Within r2SCAN+U+rVV10, Bi2CuO4 (P-1) is found to have a volume of 14.5 Å³ per atom. As measured, Bi2CuO4 (P4/ncc) has a volume of 15.04 Å³/atom (diffraction).
Ca₂MoRe₂O₁₂ (No. 15) was studied in DFT (r2SCAN), where its volume equals 14.3 Å³ per atom.